First-principles data

When tetragonal MnGaSn (I4mm, #107) (lattice fixed to that of MnAlSn) is calculated with r2SCAN meta-GGA, the calculated smallest direct gap is 0.710 eV. When orthorhombic WInO4 (Cmmm, #65) ((001) biaxial strain, ε = +3%) is calculated with HSE06 hybrid DFT (remark: without LO-TO splitting), the highest zone-center phonon is 775 cm⁻¹. When tetragonal MoRu5Si4 (P4/mmm, #123) is calculated with HSE06 hybrid DFT (remark: doubtful), the density of states within about 0.2 eV of the Fermi level is 0.212 states/eV per atom. We ran CHGNet 0.3.0 (machine-learned potential) on FeCo2Ga (Fm-3m) (+0.75% uniaxial strain along [111]) and found that its lowest optical phonon at the zone centre (negative if imaginary) is 132.8 cm⁻¹. We ran r2SCAN meta-GGA on monoclinic SrCa3Bi6 (C2, #5) and found that its formation energy is -0.74 eV per atom. When Mg3Hf2TiIr3Ga3 (Imm2) (+2.4% biaxial strain in the (001) plane) is calculated with vdW-DF2, the calculated smallest direct gap is 0.776 eV. We ran DFT (PBEsol) on rhombohedral CaY2P (R-3m, #166) and found that its volume is 30.5 Å³ per atom. We ran DFT (PBEsol) on tetragonal Mg2Mn2Ti (I4/mmm, #139) (remark: doubtful) and found that its transverse speed of sound in a polycrystal is 3.522 km/s and its elastic Debye temperature is 462.5 K. We ran HSE06 hybrid DFT on cubic KTaO3 ((110) biaxial strain, ε = +1.5%) and found that its calculated band gap is 3.38 eV. In the lab, KTaO3 (Pm-3m) shows a band gap of 3.6 eV (n-type). We ran DFT (PBEsol) on MgY2F8 (C2/m) (+3% uniaxial strain along [010], other dimensions held) and found that its static dielectric constant is 10.0. When tetragonal SrAg2O2 (I4_1/amd, #141) is calculated with DSH, the calculated smallest direct gap is 3.361 eV. We ran DFT (PBEsol) on HfSn3S7Se (R3m) (remark: without LO-TO splitting) and found that its highest zone-center phonon is 325 cm⁻¹. We ran N12 on orthorhombic Y3GaO6 (Cmc2_1, #36) (pressure: 8 GPa) and found that its volume is 12.3 Å³ per atom. We ran HSE06 hybrid DFT on chalcopyrite CuAlS2 ((110) biaxial strain, ε = -1.5%) (remark: without LO-TO splitting) and found that its highest zone-center phonon is 453 cm⁻¹. When unstrained CuAlS2 (I-42d) is measured, the highest zone-centre phonon is 446 cm⁻¹ (single crystal, 300 K, Raman scattering). We ran r2SCAN meta-GGA on TaVSn2 (Imm2) and found that its volume is 21.5 Å³ per atom. We ran DFT (PBEsol) on tetragonal K2CdSnS4 (I-42m, #121) (pressure: 4.5 GPa) (remark: without LO-TO splitting) and found that its highest zone-center phonon is 364 cm⁻¹. When monoclinic MgGe4Se5 (C2/m, #12) is calculated with SevenNet-l3i5 (machine-learned potential), the bulk modulus is 55 GPa. We ran MACE-MPA-0 (machine-learned potential) on tetragonal Ba2ZrTaO6 (P4/mmm, #123) and found that its formation energy is -3.19 eV per atom. We ran r2SCAN+D3(BJ) on monoclinic KMgAuSe2 (P2/c, #13) and found that its mean electronic relative permittivity is 4.768 and its long-wavelength refractive index (mean over directions) is 2.184. We ran DFT (PBEsol) on trigonal CsLiSnBr6 (P312, #149) and found that its static dielectric constant is 6.7. We ran HSE06 hybrid DFT on orthorhombic Hf3TiC2N2 (Pmm2, #25) (lattice fixed to that of Hf3ZrC2N2) and found that its density of states within about 0.2 eV of the Fermi level is 0.192 states/eV per atom. When monoclinic FeCoSn2Si2 (C2, #5) is calculated with PET-OMat-S (machine-learned potential) (remark: doubtful: the cell and its end members may not have kept one structure), the energy of mixing from FeCoSn4 and FeCoSi4 in the I422 structure is 159.8 meV/atom. We ran MS0 on CaMn2Sb2 (P21/m) and found that its magnetic moment is 1.08 μB per atom. We ran r2SCAN meta-GGA on orthorhombic LiSe (Cmce, #64) (remark: doubtful: it relaxed to a cell whose proportions differ from the given one's by over 8%) and found that its lowest optical phonon at the zone centre (negative if imaginary) is -59.29 cm⁻¹, its mean electronic relative permittivity is 6.040 and its long-wavelength refractive index (mean over directions) is 2.458.